First-principles data

Within PBE, O8Si3Sn (space group P3m1, #156) is found to have an electron effective mass of 0.75 m_e.
Within MACE-MPA-0 (machine-learned potential), tin bismuth telluride (SnBi2Te4) (space group I-4m2, #119) (+0.5% uniaxial strain parallel to [001]) is found to have a mean atomic volume of 35.9 Å^3/atom.
strontium hafnium manganese oxide (Sr2HfMnO6) (space group P4/mmm, #123) (+2.4% equibiaxial strain in (001)) was studied in PBEsol (remark: not the ground state), where its maximum atom-resolved spin moment equals 2.756 μB and its ⟨σ_∥⟩ (tension positive) equals 8.079 GPa.
Within LDA, NbTi3C4 (space group R-3m) is found to have a N(E) within ~0.2 eV of E_F of 0.247 states/eV per atom.
Within r²SCAN+D3(BJ), tantalum platinum selenide (TaPt2Se6) (space group C2/m, #12) is found to have a N(E) within ~0.2 eV of E_F of 0.457 states/eV per atom.
Cs4I3PSn (space group P-6m2, #187) (+0.5% uniaxial strain parallel to [0001]) was studied in SevenNet-l3i5+D3(BJ) (machine-learned potential), where its energy difference ΔE with respect to the unstrained lattice equals 0.114 meV atom⁻¹ and its uniaxial tensile stress (negative in compression) equals 0.135 GPa.
Within PBEsol, intermetallic AgGaSn (space group I4mm, #107) (biaxially strained by +2% in the (001) plane, cell otherwise fixed) is found to have a mean NN distance of 2.911 angstrom, a d_min(Ga–first shell) of 2.817 angstrom and a longest Ga–neighbour distance in the first coordination sphere of 3.224 angstrom.
zinc blende ZnS (+1.6% equibiaxial strain in (001)) was studied in PBEsol, where its electron effective mass equals 0.17 m_e. Experiment gives unstrained ZnS (F-43m) an electron mass of 0.2 m_e (infrared cyclotron resonance in pulsed fields).
Within LAK, In3Ga3AlSb7 (space group R3m) (-3% uniaxial strain along [0001]) is found to have a mean atomic volume of 33.1 Å^3/atom.
Within PBE, yttrium gallium indium nitride (Y2GaInN4) (space group R3m, #160) is found to have an electron effective mass of 0.32 m_e.
Within PBE, aluminum tantalate (space group I-4m2, #119) (biaxially strained by -3% in the (001) plane, cell otherwise fixed) is found to have a calculated smallest direct gap of 2.420 eV.
Within LDA+SOC, gallium aluminum sulfide (Ga5Al3S8) (space group P3m1, #156) is found to have a calculated smallest direct gap of 1.810 eV.
Within PBE+D3(BJ), MoS5Se3Ta3 (space group Cm, #8) is found to have a theoretical density of 7.379 g cm⁻³, a mean NN distance of 2.475 angstrom, a unit-cell edge length a of 25.11 angstrom, a cell length b of 3.317 angstrom, a lattice constant c of 5.744 angstrom and a cell angle beta (conventional cell) of 102.9 deg.
Within optB88-vdW, AlCsSeTe (space group Fmmm, #69) (+3% uniaxial strain parallel to [010]) is found to have a mean atomic volume of 35.0 Å^3/atom.
Within PBEsol, intermetallic TiTa3Co8 (space group P-4m2, #115) (-3% equibiaxial strain in (001)) is found to have a N(E) within ~0.4 eV of E_F of 1.358 states/eV per atom, a spin polarization near E_F of -8.71 %, a maximum atom-resolved spin moment of 0.270 μB and a ⟨σ_∥⟩ (tension positive) of -14.21 GPa.
Within HSE06@PBE, sodium zinc arsenide (NaZnAs) (space group P4/nmm, #129) (+0.75% equibiaxial strain in (001)) is found to have a calculated smallest direct gap of 1.261 eV.
Within r²SCAN, scandium gallium aluminum oxide (ScGaAl2O6) (space group Cm, #8) (remark: doubtful) is found to have an orientationally averaged effective hole mass (harmonic average) of 2.486 m_e.
Within revPBE, iron triantimonide (space group Im-3, #204) is found to have a net spin moment of 0.25 Bohr magnetons per atom.
Within PBEsol, CNNb2 (space group P3m1, #156) (remark: doubtful) is found to have a mean Fermi speed of 3.347 10⁵ m/s.
Within PBE+U, potassium iron oxide (KFe11O17) (space group R3m, #160) is found to have a calculated band gap on the k-point mesh, which may exceed the true gap (0 if below 0.1 eV) of 1.99 eV.
Within PBEsol, ScAlN2 (space group Pna21) (-2.25% biaxial strain in the (100) plane) (remark: doubtful) is found to have a lattice constant c of 4.681 angstrom.
PdCd3 (space group Pm-3m) was studied in PBE, where its K_0 equals 83 GPa.
Within PBEsol, BGaN2 (space group P3m1, #156) is found to have a transverse elastic wave velocity in the polycrystal of 5.111 km s⁻¹ and a Debye temperature (elastic) of 827.4 K.
Within PBE, Ga2NP (space group P3m1) (+0.75% uniaxial strain along [11-20]) is found to have a mean atomic volume of 16.2 Å^3/atom.
Within PBEsol, strontium aluminum hafnium oxide (SrAl2HfO6) (space group Imm2, #44) (fixed BaAl2HfO6 cell) is found to have a mean NN distance of 1.987 angstrom and an average distance from the Sr site to its 12 nearest neighbors of 2.724 angstrom.
Within r²SCAN+D3(BJ)-ATM, barium bismuth niobium oxide (Ba2BiNbO6) (space group P4/mmm, #123) (under 10 GPa pressure) is found to have a N(E) within ~0.2 eV of E_F of 0.132 states/eV per atom.
2H-GeSi (-2.25% [1-100] uniaxial strain, lateral dimensions fixed) was studied in HSE06, where its calculated band gap equals 0.70 eV. Experiment gives Si0.5Ge0.5 (alloy, amorphous) an optical gap of 1.43 eV (film, hydrogenated a-Si,Ge:H, about 50 at.% Ge, magnetron sputtered, Tauc plot).
Within r²SCAN, CoNiTi2O6 (space group R3) (remark: not the ground state) is found to have a maximum atom-resolved spin moment of 2.516 μB.
Within SevenNet-0 (machine-learned potential), ScYAlInO6 (space group R3) is found to have an elastic constant C44 of 40.12 GPa, a VRH Poisson's ratio of 0.296, a longitudinal wave speed c_L in a polycrystal of 6.696 km s⁻¹, a transverse elastic wave velocity in the polycrystal of 3.603 km s⁻¹ and a Debye temperature (elastic) of 506.8 K.
magnesium cadmium zinc telluride (Mg3CdZn2Te6) (space group P3m1, #156) was studied in PET-OMat-S (machine-learned potential), where its mean atomic volume equals 33.2 Å^3/atom.
RuNbO4 (space group Cmmm) (-0.8% uniaxial strain along [100]) was studied in PBE, where its mean atomic volume equals 11.4 Å^3/atom.
intermetallic AuIn (space group Pm-3m, #221) was studied in PBE+D3, where its N(E) within ~0.2 eV of E_F equals 0.446 states/eV per atom and its mean Fermi speed equals 10.55 10⁵ m/s.